* B31 nickel monosilicide: optB88-vdW isotropic shear modulus 80.7 GPa, polycrystalline Young's modulus E 207 GPa, aggregate Poisson's ratio 0.283, single-crystal elastic constant C11 259 GPa, single-crystal elastic constant C12 150 GPa, single-crystal elastic constant C13 93.8 GPa [expt.: NiSi (Pnma): Young's modulus 132 GPa (average for polycrystalline thin film)]
* La3Se4 [I-43d]: r²SCAN+D3 speed of sound for longitudinal waves 4.07 km/s, shear wave velocity 2.05 km/s, Debye temperature (ΘD) 230 K [expt.: Debye temperature 195 K (calorimetric)]
* rock-salt CrN [Fm-3m]: optB86b-vdW enthalpy of formation -0.7 eV per atom [expt.: formation enthalpy -28.2 kcal/mol, or -0.611 eV/atom (rock salt (B1), 298 K)]
* cadmium indium sulfide [Fd-3m, No. 227]: BLYP enthalpy of formation -0.6 eV per atom
* calcite-type iron borate: DFT (r2SCAN) (remark: the highest polar mode's) TO(Γ) frequency 1198 cm^-1
* orthorhombic barium orthosilicate: DFT-LDA unit-cell edge length a 7.391 Å, unit-cell edge length b 5.677 Å, unit-cell edge length c 10.056 Å [expt.: a = 7.513, b = 5.772, c = 10.225 Å (diffraction, on the paper's own axes)]
* Be3Mn4Si3O12S [P-43n, No. 218]: r²SCAN+U (remark: in its own antiferromagnetic order) magnetic moment per atom 0.0 Bohr magnetons per atom
* Nb3Au [Pm-3n, No. 223]: DFT (PBE) unit-cell edge length a 5.236 Å [expt.: a = 5.203 Å (A15, arc-melted, annealed in vacuum 1 week at 1400 C)]
* fluorite-type strontium chloride: r²SCAN+rVV10 static k value 7 [expt.: static permittivity 9.19 (298 K)]
* EuCd2P2 [P-3m1, No. 164]: vdW-DF3-opt2 m_spin(Eu) 6.74 μB
* B2 CoAl [Pm-3m]: r²SCAN+rVV10 enthalpy of formation -0.5 eV per atom [expt.: formation enthalpy -26.4 kcal/mol, or -0.572 eV/atom (CsCl type)]
* CaB6 [Pm-3m]: B3LYP calculated lowest direct bandgap 0.93 eV [expt.: band gap 1.15 eV (cubic hexaboride, single crystal, ARPES combined with RIXS and x-ray absorption)]